Simulation summary

## cubic double perovskite ScPb2SbO6
GGA-PBE results
remark: doubtful
hole effective mass (harmonic mean over directions): 1.595 mₑ

## InB7P8 [Pmm2], at 6 GPa
r2SCAN+D3(BJ) results
atomic volume: 15.0 A^3/atom

## Ca3PSb [Pmm2]
GGA-PBEsol results
computed minimum direct band gap: 0.342 eV

## Ba2LaAg5S6 [C2/m]
HSE06@PBE results
computed VBM–CBM gap: 2.36 eV

## NbCo [P-6m2]
GGA-PBEsol results
DOS near EF (about ±0.2 eV): 1.262 states/eV per atom
average vF: 3.222 10⁵ m/s
spin polarization near the Fermi level: -11.75 %
largest local magnetic moment (spin contribution): 0.697 μ_B

## ordered Hf0.75Zr0.25Se2 [C2/m]
HSE06 hybrid DFT results
remark: doubtful: the step to a band edge, which was taken from another method's bands, may not hold here
computed VBM–CBM gap: 0.00 eV

## CuCoAl2 [P4/mmm]
PET-OMat-S (machine-learned potential) results
polycrystalline shear modulus in the Voigt-Reuss-Hill approximation: 66.29 GPa
VRH Young's modulus: 171.8 GPa
elastic tensor component C11: 192.7 GPa
elastic tensor component C12: 115.9 GPa
elastic tensor component C13: 120.9 GPa
elastic tensor component C33: 164.1 GPa

## ordered In0.5Ga0.5P [P3m1], +4.5% biaxial strain in the (0001) plane
PET-OMat-S+D3(BJ) (machine-learned potential) results
remark: without LO-TO splitting
top zone-centre optical mode: 348 1/cm
expt.: unstrained In0.5Ga0.5P (alloy, F-43m): highest zone-centre phonon = 372 cm⁻¹ (infrared transmission)

## ZrTaWSi6 [P2]
GGA-PBE results
atomic volume: 14.9 A^3/atom

## KNi2PBr [I4mm], at 1 GPa
GGA-PBE results
atomic volume: 20.0 A^3/atom

## In3AlO6 [Cm]
MACE-MPA-0+D3(BJ) (machine-learned potential) results
remark: without LO-TO splitting
top zone-centre optical mode: 690 1/cm

## AgInPBr [P2/m]
PBEsol+D3(BJ) results
remark: doubtful: it includes the strain energy of another functional's geometry
formation energy from the elements: -0.21 eV/atom

## Ti2CN [Pmmn], +1.6% uniaxial strain along [010], other dimensions held
GFN1-xTB (tight binding) results
strain energy: 3.480 meV per atom
uniaxial stress (tension positive): 6.385 GPa

## LiHgMnF6 [C2/c]
r2SCAN meta-GGA results
largest local magnetic moment (spin contribution): 3.740 μ_B

## Sc5InN6 [Cmmm], -1% biaxial strain in the (100) plane
SevenNet-l3i5 (machine-learned potential) results
strain energy: 2.973 meV per atom
mean biaxial stress (tension positive): -4.139 GPa

## Sb2Te2Se, sheet
GGA-PBE results
EA: 4.03 eV

## W2NiAl5 [P4/mmm]
EAM (force field) results
elastic tensor component C44: 46.36 GPa
Poisson's ratio νH in the Hill approximation: 0.403

## Na2Li2Se3O [P3m1]
GGA-PBE results
formation energy from the elements: -0.82 eV/atom

## SnSiO4 [P21], +2% biaxial strain in the (001) plane
GGA-PBEsol results
strain energy: 0.513 meV per atom
mean biaxial stress (tension positive): 0.491 GPa

## Hf2ZrNb2N5 [R-3m], +2% biaxial strain in the (0001) plane, other dimensions held
MACE-MPA-0 (machine-learned potential) results
strain energy: 16.10 meV per atom
mean biaxial stress (tension positive): 10.57 GPa

## Ti2NiAl5 [P2], at 16 GPa
GGA-PBEsol results
lattice parameter a: 4.531 Å
length of lattice vector b: 5.366 Å
length of lattice vector c: 4.620 Å
calculated density: 4.473 g/cm³
avg. NN distance rNN: 2.570 Å
minimum distance from Ti to its nearest neighbors: 2.539 Å

## ScCu2GaO4 [P-3m1]
DFT-LDA results
formation energy from the elements: -2.10 eV/atom

## ordered Ge0.375Si0.625 [Amm2], -0.8% uniaxial strain along [010]
Tersoff (force field) results
strain energy: 0.595 meV per atom
uniaxial stress (tension positive): -1.142 GPa

## MoSSe [P-3m1]
PBE0 results
computed VBM–CBM gap: 1.77 eV
expt.: MoSSe (P3m1): optical gap = 1.78 eV (film, 1 layer, 0 K, photoluminescence of the neutral exciton)

## MgZn3O4 [Pmm2], +1.6% uniaxial strain along [100]
GGA-PBE results
strain energy: 1.080 meV per atom
uniaxial stress (tension positive): 1.813 GPa

## Pb2TiRuO6 [Pmm2], on the lattice of Ba2TiRuO6
GGA-PBEsol results
avg. NN distance rNN: 2.058 Å
mean distance d_avg of the 12 nearest atoms from the Pb site: 2.826 Å

## HfZrO4 [P21]
PET-MAD-S 1.6+D3(BJ) (machine-learned potential) results
atomic volume: 11.6 A^3/atom

## AsSbSTe2, sheet, +3% biaxial strain in its plane
GGA-PBEsol results
me*: 0.08 mₑ

## rutile iridium(IV) oxide
r2SCAN+D3(BJ) results
atomic volume: 10.5 A^3/atom
expt.: volume = 10.68 Å³/atom (diffraction)

## TiCrPt4 [P63/mmc]
GGA-PBE results
atomic volume: 16.7 A^3/atom

## B1 cadmium monoxide
DFT-LDA results
polycrystalline shear modulus in the Voigt-Reuss-Hill approximation: 49.62 GPa
VRH Young's modulus: 135.1 GPa
elastic tensor component C11: 236.3 GPa
elastic tensor component C12: 125.6 GPa
elastic tensor component C44: 46.11 GPa
Poisson's ratio νH in the Hill approximation: 0.361

## SnFe3Ge2 [P-6m2], spins ferromagnetic
GGA-PBEsol results
atomic volume: 15.1 A^3/atom